Within OFR2, trigonal InAl2P2N (P3m1, No. 156) is found to have a volume per atom of 18.5 Å3/atom.
In the lab, unstrained InP (F-43m) shows a volume of 25.27 Å³/atom (diffraction). Within r2SCAN0, wurtzite InP (P63mc) (+1.5% uniaxial strain along [1-100]) is found to have a volume per atom of 25.4 Å3/atom.